SrNiZn2 [R3m], on the lattice of SrNiCu2 by DFT-PBEsol (remark: without LO-TO splitting) => highest phonon wavenumber at q = 0 (without LO–TO splitting) 267 cm⁻¹
YAlF6 [Fm-3m] by DFT-PBEsol => electron effective mass m* 0.61 m_0
ZrWMoN2 [Cc] by MACE-MPA-0 (machine-learned potential) => volume per atom 12.3 A^3/atom
Ba2AuAs [R3m] by DFT (r2SCAN) => lowest optical-branch frequency at the BZ center (negative for an imaginary mode) 47.89 cm⁻¹, mean κ_lat (T = 300 K) 0.940 W/(m K), κph(300 K) perpendicular to the c axis 1.050 W/(m K), c-axis lattice thermal conductivity at 300 K 0.720 W/(m K), lattice thermal conductivity (κxx + κyy + κzz)/3 at 300 K with one isotope per element 0.940 W/(m K)
CuAsN2 [I-42d] by DFT (r2SCAN) => volume per atom 11.1 A^3/atom
NaMgLaAg [F-43m] by DFT-PBEsol => formation enthalpy 0.03 eV/atom
BSi2Sb [I-42d] by SevenNet-0 (machine-learned potential) => B0 79 GPa
MoSn2 [I4/mcm] by PET-OMat-S (machine-learned potential) => elastic constant C44 56.83 GPa, Poisson's ratio (Hill) 0.234, longitudinal sound velocity vl (polycrystalline) 4.951 km s⁻¹, transverse acoustic velocity vT in polycrystalline form 2.916 km s⁻¹, Debye temperature derived from elastic moduli 348.4 K
BiTaO4 [Cm] by DD-PBE0 => calculated smallest valence-to-conduction band gap at the same k-point 5.134 eV; vs measured: BiTaO4 (P-1): band gap 3.06 eV (powder, UV-vis diffuse reflectance)
WMo2C3 [Amm2] by hybrid DFT (HSE06) (remark: doubtful: it includes the strain energy of another functional's geometry) => formation enthalpy -0.19 eV/atom
P2S3 [P2_1/c] by HSE06+D3(BJ) => calculated VBM–CBM gap 3.21 eV
YGaAl2N4 [Pmm2], +2.4% uniaxial strain along [010] by DFT-PBEsol (remark: without LO-TO splitting) => highest phonon wavenumber at q = 0 (without LO–TO splitting) 703 cm⁻¹
PtCu3Ag2 [P-3m1], on the lattice of NiCu3Ag2 by MACE-MPA-0 (machine-learned potential) (remark: without LO-TO splitting) => highest phonon wavenumber at q = 0 (without LO–TO splitting) 235 cm⁻¹
SrMg2H6 [P4/mmm] by DFT-PBEsol (remark: doubtful) => electron effective mass m* 0.46 m_0
HfAuCu4 [F-43m], -1% biaxial strain in the (001) plane by optB88-vdW => density of electronic states g(E) within roughly 0.2 eV on either side of the Fermi level 0.505 states/eV per atom
TiMoPtNi [Pmmm] by hybrid DFT (HSE06) => calculated VBM–CBM gap 0.00 eV
Ti2GeO6 [P-31m] by rigid-ion Morse (force field) => volume per atom 10.0 A^3/atom
BBr3 [P63/m], at 4 GPa by DD-PBE0 => calculated smallest valence-to-conduction band gap at the same k-point 5.684 eV
Sr4ZnIn [P4/mmm], +2.4% uniaxial strain along [001] by hybrid DFT (HSE06) => lowest optical-branch frequency at the BZ center (negative for an imaginary mode) 32.21 cm⁻¹
TiPdGe [F-43m] by MS2 => calculated VBM–CBM gap 0.67 eV
HfNb3P2 [I4mm] by PET-OMAD-S (machine-learned potential) => Hill-averaged shear modulus GH 38.90 GPa, Hill-averaged Young's modulus 108.9 GPa, elastic constant C11 201.8 GPa, elastic constant C12 201.4 GPa, elastic constant C13 120.5 GPa, elastic constant C33 358.6 GPa
In2S2Te [I4_1md] by AK13 => mean high-frequency relative permittivity 4.523, directionally averaged long-wavelength refractive index 2.127
InB3N4 [P-43m], +1% biaxial strain in the (111) plane by RS-DDH => calculated VBM–CBM gap 4.74 eV
KNaCdTe2 [I-4m2], on the lattice of KNaHgTe2 by HSE12 => calculated VBM–CBM gap 1.99 eV
RbScGeBr6 [P312] by PET-OMat-S (machine-learned potential) => elastic constant C44 4.37 GPa, Poisson's ratio (Hill) 0.329, longitudinal sound velocity vl (polycrystalline) 2.324 km s⁻¹, transverse acoustic velocity vT in polycrystalline form 1.173 km s⁻¹, Debye temperature derived from elastic moduli 116.5 K
TlClBr2 [P1] by r2SCAN+D3(BJ) => electron effective mass m* 0.44 m_0
Ca2BiBr [R-3m] by DFT (LDA) => calculated VBM–CBM gap 0.51 eV
Zr3Mn3Co3Si2Ge [Imm2] by r2SCAN+rVV10 (remark: doubtful: it includes the strain energy of another functional's geometry) => excess enthalpy over a mechanical mixture of F-43m ZrMnCoGe and F-43m ZrMnCoSi -0.153 meV per atom
SrCoCu2O4 [P4/mmm] by DFT (r2SCAN) => density of electronic states g(E) within roughly 0.2 eV on either side of the Fermi level 0.284 states/eV per atom, near-EF spin polarization 53.22 %, largest single-site spin moment (m_max) 2.087 μ_B
SrAs3 [C2/m] by DFT (r2SCAN) => formation enthalpy -0.71 eV/atom
quaternary Heusler CrFeCoGe by PBEsol+DMFT => largest persistent d-electron local moment in the paramagnet 2.346 μ_B, max. instantaneous d moment 2.880 μ_B
Mg4TaVAs6 [Cm] by DFT (r2SCAN) (remark: without LO-TO splitting) => highest phonon wavenumber at q = 0 (without LO–TO splitting) 353 cm⁻¹